First-principles data

SOGGA run on WPt9In2 (space group P4/mmm, #123) finished: density of states within about 0.4 eV of the Fermi level = 0.516 states/eV per atom
LDA run on BaPdNiGa (space group R3m), (11-20) surface, 8.6 Å film finished: work function = 2.71 eV
r2SCAN+SOC run on Ti4Nb3Pd (space group Pmmm, #47), neutral niobium monovacancy (VNb) (8-fold site), 32-atom cell, μi = μi(pure element) (remark: doubtful: it includes the strain energy of another functional's geometry) finished: formation energy = 1.60 eV
PBEsol run on La3Te2S (space group P-3m1) finished: volume = 29.7 Å³/atom
HSE06 run on SrYAgSTe2 (space group Cmcm, #63), neutral yttrium monovacancy (VY), 36-atom cell, μi = μi(pure element) (remark: doubtful: it includes the strain energy of another functional's geometry) finished: formation energy = 6.82 eV
rVV10 run on GaSBr (space group Pmn21, #31), atomically thin sheet, 1-layer slab finished: formation energy = -0.87 eV/atom
r2SCAN run on HfTa2WSi2 (space group Fmm2) finished: volume = 16.1 Å³/atom
PET-OMat-S (machine-learned potential) run on CoNiCu3Al5 (space group P4mm), (110) surface, 8.2 Å film finished: surface energy = 1.27 J/m2
r2SCAN run on Si8C5Ge3 (space group Cm, #8), phosphorus substitutional on germanium (PGe) (site 1 of 3), 1 of 6 replaced finished: lattice constant a = 21.94 Å, lattice constant b = 3.326 Å, lattice constant c = 5.988 Å, mean distance from the doped site to its 4 nearest neighbours = 2.248 Å, change in volume per atom = -0.983 %
PBEsol run on Nb2W3Mo4 (space group P-3m1, #164) finished: density of states within about 0.2 eV of the Fermi level = 0.496 states/eV per atom
AK13 run on ZnHfO3 (space group R3c) (remark: doubtful) finished: hole mass (harmonic mean over directions) = 3.404 m_e
HSE06+D3 run on In2Al2Ga2Te5Se (space group Cm) finished: mean distance from Ga to its 4 nearest neighbours = 2.595 Å, mean distance from Al to its 4 nearest neighbours = 2.655 Å
WC run on VW3(1 1 0) surface (space group Fm-3m, #225), slab thickness = 6.6 Å (remark: doubtful) finished: density of states within about 0.2 eV of the Fermi level = 1.066 states/eV per atom
PET-OMat-S (machine-learned potential) run on MgCu2SiS3Se (space group Cm, #8), tellurium substitutional on sulfur (TeS) (site 2 of 2), 1 of 12 replaced finished: substitution energy = 1.21 eV
LDA run on CdHgS2 (space group R3m), Zn substituting for Hg, 1 in 7 (remark: doubtful: it includes the strain energy of another functional's geometry) finished: substitution energy = -1.20 eV
PBEsol run on Ti2Ni2Ga(1 0 1) surface (space group P4/mbm, #127), slab thickness = 9.6 Å finished: surface energy = 2.22 J/m2
DSH run on MgGeN2 (space group I-42d, #122), arsenic substitutional on nitrogen (AsN), 1 of 20 replaced finished: calculated widest gap near the Fermi level = 3.483 eV, calculated gap between filled and empty levels = 3.483 eV; vs experiment: MgGeN2 (Pna21): band gap 4.28 eV (film, optical transmittance)
SevenNet-l3i5 (machine-learned potential) run on Hf3TaNi2(1 1 0) surface (space group Fmm2, #42), slab thickness = 4.4 Å finished: surface energy = 1.39 J/m2
r2SCAN run on LiCaBi(1 0 0) surface (space group Pnma, #62), slab thickness = 7.7 Å finished: ionization energy = 3.64 eV
PET-OMat-S (machine-learned potential) run on Ni4Cu4AlIn5 (space group Amm2, #38) finished: formation energy = -0.05 eV/atom
r2SCAN+SOC run on Nb5Si3 (space group Fmmm, #69), indium substitutional on silicon (InSi) (site 3 of 3), 1 of 12 replaced finished: density of states within about 0.4 eV of the Fermi level = 0.370 states/eV per atom
mBEEF run on Sc3Sb2S (space group P-3m1, #164), neutral sulfur monovacancy (VS), supercell size: 24 atoms finished: density of states within about 0.4 eV of the Fermi level = 0.388 states/eV per atom
SevenNet-l3i5 (machine-learned potential) run on Pd10Au2SbAs (space group I4/mmm, #139) finished: shear modulus (Hill average) = 33.32 GPa, Young's modulus (Hill average) = 92.40 GPa, highest zone-centre vibration of the computed cell = 219.7 cm⁻¹, energy of mixing from Pd5AuAs and Pd5AuSb in the P4/mmm structure = 5.660 meV/atom, Poisson's ratio (Hill average) = 0.387, longitudinal speed of sound in a polycrystal = 3.967 km/s
WC run on Au2AgZn(1 1 0) surface (space group P4/mmm, #123), slab thickness = 6.3 Å (remark: doubtful) finished: work function = 4.58 eV
PBEsol run on NaLaSe2 (space group R-3m), (10-10) surface, 12.5 Å film finished: electron affinity = 2.98 eV
r2SCAN run on PtZn (space group Pmmn, #59) finished: lattice constant a = 2.792 Å, lattice constant b = 3.882 Å, lattice constant c = 5.362 Å, density = 14.89 g/cm³, mean distance to the nearest neighbour = 2.607 Å, mean distance from Zn to its 12 nearest neighbours = 2.733 Å
PBEsol run on ZrTiFe2(1 1 0) surface (space group P4/mmm, #123), slab thickness = 6.4 Å finished: density of states within about 0.2 eV of the Fermi level = 1.107 states/eV per atom, largest spin moment on one atom = 1.126 μB
AM05 run on ZrCoPt2 (space group I4/mmm), (100) surface, 3.9 Å film (remark: doubtful: it includes the strain energy of another functional's geometry) finished: surface energy = 2.62 J/m2
HSE06@PBE run on CSiO4 (space group P21, #4), neutral oxygen monovacancy (VO) (site 2 of 4), supercell size: 24 atoms finished: calculated widest gap near the Fermi level = 7.508 eV, calculated gap between filled and empty levels = 7.508 eV
PET-MAD-S 1.6 (machine-learned potential) run on YIr2P2 (space group P4/nmm), (100) surface, 6.1 Å film finished: surface energy = 1.30 J/m2
r2SCAN run on AlAs, neutral native arsenic interstitial (As_i), supercell size: 32 atoms finished: net spin moment of the cell = 0.926 μB, largest spin moment on one atom = 0.147 μB
HSE12 run on MnZnCr3AlSe8 (space group R3m) finished: largest spin moment on one atom = 4.493 μB